HSE06 run on tetragonal Al3ScCu4Sr4N4 in I4mm, tetragonal finished: formation enthalpy = -0.5 eV/atom
HSE06 run on tetragonal AlAg (100) surface in P4/nmm, tetragonal, 7.1 Å thin film (remark: doubtful: it includes the strain energy of another functional's geometry) finished: surface energy = 1.0 J m-2
HLE17 run on CuPN2 in I-42d, Mo substituting for P, 10% Mo finished: total spin moment per cell = 1.009 Bohr magnetons
vdW-DF2 run on orthorhombic InCoY2 in Cmcm, orthorhombic (remark: doubtful: it includes the strain energy of another functional's geometry) finished: formation enthalpy = -0.3 eV/atom
PBEsol run on monoclinic ZrO2 (110) surface, 10.9 Å thin film finished: calculated min. direct gap = 3.749 eV; vs measured: bulk ZrO2 (monoclinic, P21/c): smallest direct gap = 5.3 eV (electron energy loss spectroscopy)
r2SCAN run on monoclinic CdPb4Se2STe2 in Cm, monoclinic finished: formation enthalpy = -0.6 eV/atom
OFR2 run on cubic AuFe4Zr in F-43m, cubic finished: DOS within ~0.4 eV of EF = 0.804 states/eV per atom, DOS spin polarization near EF = -44.04 %, highest spin magnetic moment among all atomic sites = 2.354 Bohr magnetons
HISS run on tetragonal Al4RhY2Ge2 (100) surface in I4/mmm, tetragonal, 6.2 Å thin film (remark: doubtful: it includes the strain energy of another functional's geometry) finished: surface energy = 1.5 J m-2